## TiMo [C2/m, monoclinic]
DFT-LDA results
average DOS within approximately ±0.2 eV of the Fermi level: 1.200 states/eV per atom
average Fermi velocity: 3.463 10⁵ m/s

## ordered Si₀.₅Ge₀.₂₅Sn₀.₂₅ [P3m1, trigonal], +0.75% uniaxial deformation along [112̄0]
DFT-LDA results
elastic strain energy: 0.506 meV per atom
tension-positive uniaxial stress: 0.916 GPa

## hcp Fe [P6₃/mmc, hexagonal]
GGA-PBE results
remark: without LO-TO splitting
highest optical phonon frequency at Γ: 325 cm⁻¹

## ordered In₀.₅Ga₀.₅S [P6̄m2, hexagonal], -3% uniaxial deformation along [0001]
PBE+D3(BJ) results
lowest optical-branch frequency at the BZ center (negative for an imaginary mode): 30.98 cm⁻¹

## ordered Cd₀.₆₂₅Zn₀.₃₇₅Te [Cm, monoclinic]
PBE+D3 results
E_f: -0.32 eV atom⁻¹

## ordered Mg₀.₅Zn₀.₅O [P4̄m2, tetragonal], (001) biaxial strain, ε = +2.4%
optB88-vdW results
direction-averaged hole mass mh (harmonic mean): 0.829 m_e
elastic strain energy: 3.922 meV per atom
mean biaxial stress (tension positive): 1.924 GPa

## Nb₂Mo₂S₅Se₃, two-dimensional structure
GGA-PBE results
average nearest-neighbor distance ⟨dNN⟩: 2.462 Å
vertical height h between the lowest and highest atoms: 3.471 Å
unit cell dimension a: 3.328 Å
lattice parameter b: 11.51 Å
Nb-site bond length averaged over the 6 nearest neighbours: 2.516 Å

## Sc₂H₃P₃O₉ [P6₃/m, hexagonal]
SevenNet-0 (machine-learned potential) results
lowest optical-branch frequency at the BZ center (negative for an imaginary mode): 72.85 cm⁻¹

## Ag₂In₃ [C2/m, monoclinic]
GGA-PBEsol results
E_f: 0.01 eV atom⁻¹

## Sb₂Te₃ [R3̄m, rhombohedral], (0001) biaxial strain, ε = -1%
CHGNet 0.3.0+D3(BJ) (machine-learned potential) results
remark: without LO-TO splitting
highest optical phonon frequency at Γ: 127 cm⁻¹
observed: unstrained Sb2Te3 (rhombohedral, R-3m): highest zone-centre phonon 165 cm⁻¹ (Raman spectroscopy)

## Sr₂HfRuO₆ [C2/m, monoclinic], (001) biaxial strain, ε = +1%
GGA-PBE results
unit cell dimension a: 9.964 Å
lattice parameter b: 5.755 Å
unit-cell edge length c: 5.718 Å
D_calc: 6.884 g cm⁻³
average nearest-neighbor distance ⟨dNN⟩: 2.129 Å
minimum first-shell distance around Sr: 2.583 Å

## Ca2LaNbO6 [P4/mmm]
BLYP results
volume per atom: 16.7 Å³ per atom

## Pb₃SSeTe [P3m1, trigonal]
GGA-PBEsol results
me*: 0.12 m_e

## Ag₂SeBr₆ [Fm3̄m, cubic]
DFT-LDA results
direction-averaged hole mass mh (harmonic mean): 0.962 m_e

## ordered Li₃P₀.₅As₀.₅ [P6̄m2, hexagonal]
AM05 results
me*: 0.29 m_e

## Li2TaVO6 [R3]
revTPSS results
calculated direct gap Eg,dir: 2.575 eV

## Ba3B6Ge2O16 [P-1], -2% biaxial strain in the (001) plane
PET-OMAD-S (machine-learned potential) results
elastic strain energy: 5.130 meV per atom
mean biaxial stress (tension positive): -3.682 GPa

## TaNbO₅ [Pmm2, orthorhombic], -0.5% uniaxial deformation along [001]
GGA-PBE results
calculated direct gap Eg,dir: 2.224 eV

## HgSe₂ [Pa3̄, cubic]
GGA-PBE results
average DOS within approximately ±0.4 eV of the Fermi level: 0.272 states/eV per atom

## Ca₃Ce₃CdPb [R3̄m, rhombohedral]
GGA-PBEsol results
E_f: -0.05 eV atom⁻¹

## Ni₃Cu₅In₄ [P6₃/mmc, hexagonal]
GGA-PBE results
maximum local spin moment: 0.000 Bohr magnetons

## ordered GaTe₀.₇₅S₀.₂₅ [Cmmm, orthorhombic]
PET-MAD-S 1.6 (machine-learned potential) results
volume per atom: 27.3 Å³ per atom

## CoAgCuPd [P3m1, trigonal], (0001) biaxial strain, ε = +0.8%
SevenNet-l3i5 (machine-learned potential) results
elastic strain energy: 1.271 meV per atom
mean biaxial stress (tension positive): 1.612 GPa

## Ba₂LaNbO₆ [C2/m, monoclinic], (001) biaxial strain, ε = -2.4%
PET-OMAD-S (machine-learned potential) results
lowest optical-branch frequency at the BZ center (negative for an imaginary mode): 102.3 cm⁻¹